L12 MnNi3
functional: PBE
density of electronic states g(E) within roughly 0.2 eV on either side of the Fermi level: 1.008 states/eV per atom
spin polarisation in the vicinity of the Fermi level: 0.69 %
polycrystalline shear modulus in the Voigt-Reuss-Hill approximation: 90.19 GPa
Hill Young's modulus EH: 230.1 GPa
c11: 240.1 GPa
c12: 136.4 GPa

willemite-II trisilicon tetranitride, at a pressure of 6 GPa
functional: PBEsol
remark: without LO-TO splitting
highest phonon wavenumber at q = 0 (without LO–TO splitting): 948 cm⁻¹
lab value: Si3N4 (beta, P63/m) at ambient pressure: highest zone-centre phonon 1045 cm⁻¹ (ceramic, 300 K, micro-Raman)

cubic perovskite lead(II) zirconate
functional: LDA
remark: doubtful: it includes the strain energy of another functional's geometry
relative energy vs. the Amm2 polymorph: 50.44 meV atom⁻¹

cubic niobium(II) oxide in Pm-3m, no. 221, (001) biaxial strain, ε = -1%
functional: PBE
density of electronic states g(E) within roughly 0.2 eV on either side of the Fermi level: 0.396 states/eV per atom
strain energy Es: 5.143 meV atom⁻¹
avg. in-plane stress (+ = tension): -6.214 GPa